Simulation summary

When La12Ga20O47Se [No. 1] is calculated with the Bethe-Salpeter equation (on r2SCAN's bands), the BSE-calculated electron–hole binding energy of the lowest-lying spin-singlet exciton is 0.309 eV and the offset above S1 of the lowest singlet exciton that is not optically dark is 0.000 meV.

We ran an optimally tuned hybrid with spin-orbit coupling on CaZrV2O8 [No. 119] and found that its calculated band gap is 4.48 eV.

When ZrTaSb [I4/mmm] is calculated with r2SCAN, the D_calc is 10.35 g/cc, the decomposition energy (negative if stable) is 13 meV atom⁻¹, the atomisation energy per atom is 5.94 eV/atom and the electronic DOS g(EF) is 0.45 per eV per atom.

We ran HSE06 on ordered Sr0.25Ca0.75O [No. 139] and found that its V/N is 14.7 Å3/atom.

When β-copper pyrovanadate(100) surface [No. 15] is calculated with r2SCAN (remark: on (100), next to Cu, O and V), the r2SCAN transition-state energy for H2 dissociation is 0.40 eV.

When divanadium carbide [No. 164] is calculated with r2SCAN+rVV10, the bulk modulus is 241 GPa.

When ordered LiIn0.5Al0.5Te2 [No. 5] is calculated with r2SCAN+rVV10, the D_calc is 4.43 g/cc, the decomposition energy (negative if stable) is 3 meV atom⁻¹ and the atomisation energy per atom is 3.23 eV/atom.

We ran r2SCAN+U on Sr2ScWO6 [No. 148] and found that its bulk modulus is 166 GPa.

We ran r2SCAN on Ca2(C2O4)Cl2·2H2O [No. 12] and found that its formation energy from the elements is -1.80 eV/atom.

When K2Zn2Mo3O12 [No. 14] is calculated with r2SCAN+U, the bulk modulus is 39 GPa.

We ran r2SCAN on CaAl2Sb2O7 [R32] and found that its magnetic moment is 0.00 Bohr magnetons per atom.

When YBiTe3 [R-3m] is calculated with r2SCAN+rVV10, the magnetic moment is 0.00 Bohr magnetons per atom.

We ran r2SCAN on Ti3NiC [No. 63] and found that its V/N is 13.2 Å3/atom.

We ran r2SCAN+rVV10 on NaCl-type scandium bismuthide and found that its specific surface energy of the easiest face in its most favourable termination is 0.68 J m⁻² and its WF of the most easily formed facet in its most stable termination is 4.18 eV.

When the (111) surface of NiMnSc2O6 [P21/c] is calculated with r2SCAN+U, the IP is 6.34 eV.

We ran r2SCAN on ordered Ga1.5Al0.5O3 [No. 148] and found that its magnetic moment is 0.00 Bohr magnetons per atom.

When Y4HfN5 [C2/m] is calculated with r2SCAN, the bulk modulus is 187 GPa.

We ran r2SCAN+rVV10 on the (0001) surface of Sc4C [P-3m1] and found that its surface energy σ is 1.13 J m⁻².

When Zr2AuSb4(001) surface [No. 115] is calculated with r2SCAN+rVV10, the surface energy σ is 0.61 J m⁻².

When TiNb4In [No. 65] is calculated with r2SCAN, for its lowest face, the specific surface energy is 1.74 J m⁻² and the Φ is 4.44 eV.

We ran r2SCAN+rVV10 on NiGa2Te4 [P-3m1] and found that its V/N is 28.2 Å3/atom.

When K3BiTe3(110) surface [No. 198] is calculated with r2SCAN+rVV10, the E_vac − E_CBM (semilocal DFT) is 3.33 eV and the depth of the valence band maximum below the vacuum level in semilocal DFT is 5.08 eV.

When Zr5Pb3Te(10-10) surface [No. 193] is calculated with r2SCAN, the r2SCAN E_ads(H2, molecular) is -0.56 eV.

We ran HSEsol on tetragonal PTO and found that its magnetic moment is 0.00 Bohr magnetons per atom.

We ran r2SCAN+U on Sr7Cu16FeO24 [No. 5] and found that its maximum on-site magnetic moment is 3.49 μB, its saturation magnetization is 0.07 T and its FM stabilisation energy against the most favourable competing order is -144.5 meV per magnetic atom.

When Pt6B(001) surface [No. 15] is calculated with r2SCAN (remark: on (001), next to Pt), the r2SCAN E_act for CH4_ads dissociation is 0.80 eV, the ΔE‡_diss from CH4(g) (r²SCAN) is 0.708 eV, the r2SCAN final-state (FS) energy of CH4 split into neighbouring adsorbates is -0.02 eV and the r2SCAN transition-state energy for CH4 dissociation is 0.71 eV.

When vanadium arsenide(010) surface [No. 63] is calculated with r2SCAN, the work function φ is 5.05 eV.

We ran r2SCAN+U+rVV10 on In3CrO6 [No. 148] and found that its D_calc is 6.74 g/cc and its decomposition energy (negative if stable) is 13 meV atom⁻¹.

We ran G₀W₀@r2SCAN on α-quartz silica (start: r²SCAN) and found that its smallest direct quasiparticle gap from G0W0 on top of r2SCAN is 10.06 eV and its direct QP gap minus fundamental QP gap (G_0W_0 from r2SCAN) is 0.31 eV. In the lab, SiO2 (P42/mnm) shows an optical gap of 8.75 eV (single crystal, 290 K, optical absorption threshold).

We ran r2SCAN on a Ca interstitial defect in α-gallium nitride and found that its binding energy of a single interstitial Ca atom is -7.69 eV, its insertion voltage for a single Ca atom is -3.84 V, its V(host + one Ca atom) − V(host) is 29.7 Å3 and its change in total magnetization of the cell upon insertion of one Ca atom is 0.00 μB.

We ran PBEsol on Ta3V7Si6 [P-62m] and found that its calculated band gap is 0.00 eV.

When a neutral O vacancy in cubic CaSiO3 perovskite [Pm-3m] is calculated with r2SCAN, the vacancy-induced change in total magnetic moment is 0.00 μB.